- ZrNbCN (P4/mmm): DFT (r2SCAN) Θ_D (elastic) 714.7 K
- ordered In0.25Ga0.75N (Pmm2): AM05 theoretical min. direct gap 0.966 eV; vs measured: In0.25Ga0.75N (alloy, wurtzite, P63mc): band gap = 2.71 eV (film, spectroscopic ellipsometry)
- ordered PbGe0.5Sn0.5 (Pmm2), at 4.5 gigapascals: DFT (r2SCAN) (remark: without LO-TO splitting) highest optical phonon frequency at Γ 223 cm-1
- Pt5Ag3 (R-3m): hybrid DFT (HSE06) theoretical bandgap 0.00 eV
- FrBiCl6 (R-3): hybrid DFT (HSE06) theoretical min. direct gap 2.257 eV
- dreyerite (bismuth vanadate): HSE12 theoretical bandgap 4.10 eV
- RbKPdBr4 (Pmmm): hybrid DFT (HSE06) V/N 37.2 Å³/atom
- GeSbTe3 (P2_1/m): rVV10 frequency of the lowest Γ-point optical mode (negative values denote imaginary frequencies) 33.09 cm-1
- AuSeCl (P-1): optPBE-vdW formation energy from the elements -0.28 eV/atom
- SrPtGe3 (I4mm): DFT-PBEsol room-temperature resistivity 19.9 μΩ cm
- Rh3Pt (Pm-3m): DFT (r2SCAN) V/N 14.1 Å³/atom
- Cu2CoHfSe4 (I-42m): hybrid DFT (HSE06) magnetic moment 0.00 Bohr magnetons per atom
- SrGeTeO6 (P312), keeping the SrSnTeO6 lattice: HLE17 theoretical min. direct gap 2.866 eV
- PbSc2SnO6 (R3): DFT-PBEsol V/N 12.9 Å³/atom
- PbTe2 (Pnnm): LC-ωPBE theoretical bandgap 4.71 eV
- TiHfNbIr (F-43m): DFT-PBEsol elastic stiffness constant C44 62.72 GPa, intraband plasma frequency ω_p (isotropic average) 5.840 eV, product of resistivity and electron mean free path, averaged over directions 7.141 10⁻¹⁶ Ω m², Hill-averaged Poisson ratio 0.344, longitudinal wave speed c_L in a polycrystal 4.671 km s⁻¹, polycrystalline transverse sound velocity 2.279 km s⁻¹
- In4AlAs5 (I-4): mBEEF V/N 27.3 Å³/atom
- CuHg2BSe4 (I-4): SOGGA11-X V/N 23.0 Å³/atom
- lead telluride (P6_3/mmc), under uniaxial strain of -1.6% in the [11-20] direction: DFT (r2SCAN) frequency of the lowest Γ-point optical mode (negative values denote imaginary frequencies) -30.66 cm-1
- Na2AlGaS4 (I-42m): WC electron effective mass m* 0.26 m_0
- NbCo3Al2 (P4/mmm), at 5 gigapascals: DFT (r2SCAN) unit-cell edge length a 2.761 Å, unit-cell edge length c 9.329 Å, density 7.558 g/cm³, nearest-neighbor distance averaged over all atoms 2.456 Å, smallest first-neighbour distance of niobium 2.659 Å, maximum first-shell Nb–neighbour separation r_max 2.761 Å
- Ta3Ru (Pm-3n): PET-OMAD-S (machine-learned potential) longitudinal wave speed c_L in a polycrystal 4.725 km s⁻¹, polycrystalline transverse sound velocity 2.525 km s⁻¹, Θ_D (elastic) 328.6 K
- ZnAsS3 (C2/m), +1% (001) biaxial strain: rVV10 frequency of the lowest Γ-point optical mode (negative values denote imaginary frequencies) 30.10 cm-1
- W3Ti (Fm-3m): r2SCAN+SOC V/N 15.8 Å³/atom
- Ca3Mg (Pm-3m): WC average DOS within approximately ±0.2 eV of the Fermi level 1.233 states/eV per atom
- LiLu2NbO6 (R3): TASK (remark: doubtful) hole conductivity effective mass (directional harmonic mean) 2.501 m_0
- HfVB4 (Pmmm), periodic 1/1 multilayer: DFT (r2SCAN) density 8.479 g/cm³, nearest-neighbor distance averaged over all atoms 1.956 Å, unit-cell edge length a 3.066 Å, unit cell dimension b 3.293 Å, unit-cell edge length c 5.289 Å, mean interatomic distance between vanadium and its 12 nearest neighbouring atoms 2.397 Å
- V4ZrS5Se5 (P3m1): DFT (r2SCAN) (remark: doubtful: it includes the strain energy of another functional's geometry) formation energy from the elements -1.04 eV/atom
- TaPd2 (Immm): HISS V/N 15.5 Å³/atom; vs measured: volume = 15.36 Å³/atom (diffraction)
- In2Al2PAs3 (R3m): DFT (LDA) theoretical bandgap 0.71 eV
- AlInGaBSb4 (Pm): DFT (r2SCAN) V/N 27.5 Å³/atom
- In3Au4Zn (P4/mmm): rSCAN average DOS within approximately ±0.2 eV of the Fermi level 0.385 states/eV per atom